Computed values

Rh₂TlO₄ (space group Fd3̄m, No. 227) was studied in r2SCAN meta-GGA, where its formation energy per atom equals -0.85 eV per atom.
MoVCuO₆ (space group P1̄, No. 2) was studied in r2SCAN+U+rVV10, where its formation energy per atom equals -1.84 eV per atom.
CuYSeS (space group Pnma, No. 62) was studied in r2SCAN meta-GGA, where its formation energy per atom equals -1.52 eV per atom.
Within r2SCAN+rVV10, VCuRb₂Se₄ (space group Fddd, No. 70) is found to have a formation energy per atom of -1.06 eV per atom.
Within r2SCAN meta-GGA, Ti7V2Sn2C8 (space group P3m1) is found to have a formation energy per atom of -0.78 eV per atom.
Within GGA-PBEsol, Sr₂NaSi₂PN₆ (space group P2₁/c, No. 14) is found to have a formation energy per atom of -1.08 eV per atom.
Within HSE06 hybrid DFT, NaGeON (space group Pna2₁, No. 33) is found to have a formation energy per atom of -0.96 eV per atom.
Within r2SCAN meta-GGA, PdZn₁₇HgTe₁₈ (space group Pmn2₁, No. 31) is found to have a formation energy per atom of -0.51 eV per atom.
RuZn₅Hg₁₁NaO₁₈ (space group P1, No. 1) was studied in r2SCAN meta-GGA, where its formation energy per atom equals -0.73 eV per atom.
Within HSE06 hybrid DFT, CuK₂PO₄ (space group C2/m, No. 12) is found to have a formation energy per atom of -1.99 eV per atom.
MgAcCaPI₄ (space group P3m1, No. 156) was studied in r2SCAN meta-GGA, where its formation energy per atom equals -1.56 eV per atom.
AlZn₇Cu₁₆YSi₇Te₃₂ (space group Cm, No. 8) was studied in HSEsol, where its formation energy per atom equals -0.33 eV per atom.
Within r2SCAN+rVV10, CdMgBa₃As₂Se₂ (space group R3m, No. 160) is found to have a formation energy per atom of -1.60 eV per atom.
Within r2SCAN+rVV10, Sc₂LiNaTe₄ (space group R3̄m, No. 166) is found to have a formation energy per atom of -1.39 eV per atom.
Within GGA-PBEsol, Au₁₁Cu₂K₃ (space group P2₁/m, No. 11) is found to have a formation energy per atom of -0.13 eV per atom.
Within r2SCAN meta-GGA, Ag2MgSn3Se4S4 (space group C2/m) is found to have a formation energy per atom of -0.57 eV per atom.
ThCN (space group C2/m, No. 12) (NSP calculation) was studied in r2SCAN meta-GGA, where its formation energy per atom equals -1.14 eV per atom.
CaTe₂ (space group Pnnm, No. 58) was studied in r2SCAN+rVV10, where its formation energy per atom equals -1.16 eV per atom.
Within r2SCAN meta-GGA, MgPH (space group P4/nmm, No. 129) is found to have a formation energy per atom of -0.40 eV per atom.
Within r2SCAN+D4, arsenic monosulfide (space group C2/c, No. 15) is found to have a formation energy per atom of -0.16 eV per atom. As measured, it has a formation enthalpy of -33.6 kJ/mol for AsS (at 298 K, by fluorine bomb calorimetry).
Ba₂₂Rb₂Si₈O₃₉ (space group P2/m, No. 10) was studied in r2SCAN meta-GGA, where its formation energy per atom equals -3.09 eV per atom.
Within HSE06 hybrid DFT, orthorhombic aluminium molybdate is found to have a formation energy per atom of -2.31 eV per atom.
AlTi₂B₆ (space group P6/mmm, No. 191) was studied in r2SCAN meta-GGA, where its formation energy per atom equals -0.74 eV per atom.
Sr₉Tl₁₀O₁₄ (space group C2/m, No. 12) was studied in r2SCAN meta-GGA, where its formation energy per atom equals -1.93 eV per atom.
Ga₃₂As₈P₂₃N (space group P4̄2m, No. 111) was studied in r2SCANh, where its formation energy per atom equals -0.51 eV per atom.
MnSiO3 (space group C2/c) was studied in HSE06 hybrid DFT, where its formation energy per atom equals -2.56 eV per atom. In the lab, MnSiO3 (rhodonite, P-1) shows a formation enthalpy of -2.622 eV/atom (298 K).
Within r2SCAN meta-GGA, Cu₆SeS₂ (space group P4₁2₁2, No. 92) is found to have a formation energy per atom of -0.17 eV per atom.
Within rev-vdW-DF2, cubic germanium(II) telluride (space group Fm3̄m, No. 225) is found to have a formation energy per atom of -0.09 eV per atom. When GeTe (R3m) is measured, the formation enthalpy is -33.5 kJ/mol.
Within r2SCAN+rVV10, SrGe₃ (space group R3̄m, No. 166) is found to have a formation energy per atom of -0.41 eV per atom.
Hf₈Ge₈Sb₈H (space group Pmm2, No. 25) (NSP calculation) was studied in r2SCAN+rVV10, where its formation energy per atom equals -0.52 eV per atom.
Sn₂GeO₆ (space group Pbcn, No. 60) was studied in HSE06 hybrid DFT, where its formation energy per atom equals -1.65 eV per atom.
Hg₄MgTe₅ (space group I4̄m2, No. 119) was studied in r2SCAN+rVV10, where its formation energy per atom equals -0.33 eV per atom.